Simulation summary

Task: estimate the PBE+D3 result for low quartz (SiO2).
Answer: theoretical minimum direct band gap 7.079 eV
When SiO2 (P42/mnm) is measured, the optical gap is 8.75 eV (single crystal, 290 K, optical absorption threshold).

Q: What does r2SCAN give for Al3PAsSb (P3m1)?
A: The K_0 is 71 GPa.

Q: What does PBE give for ZrMoS5 (Pm) (remark: doubtful: the cell's symmetry or starting geometry may have kept it from a lower structure)?
A: The volume is 24.4 Å³ per atom.

Q: What does HSE06@PBE give for InGaAl2As2Sb2 (C2)?
A: The theoretical band gap is 0.70 eV.

Q: What does PBE give for CuIr2P2I2 (F-43m)?
A: The density ρ is 7.960 g/cm³, the avg. NN distance r_NN is 2.424 Å, the a-axis length is 10.84 Å and the average nearest-neighbor distance at the 3-coordinate Ir site is 2.355 Å.

Q: What does LDA (VWN) give for α-SnSe (+2.25% uniaxial strain along [010], other dimensions held)?
A: The m_e* is 0.15 m₀.

Q: What does SevenNet-0 (machine-learned potential) give for ordered Al0.25In0.75As (P-43m) (+1.5% shear strain between [110] and [001])?
A: The strain-induced change in total energy is 0.481 meV per atom and the shearing stress is 0.369 GPa.

Task: estimate the MACE-MPA-0 (machine-learned potential) result for ordered W0.125Mo0.875N (P3m1).
Answer: elastic constant C44 198.9 GPa, ν_VRH 0.274, v_L (polycrystal) 7.905 km s⁻¹, polycrystalline transverse sound velocity 4.410 km s⁻¹ and Debye temperature (elastic) 679.9 K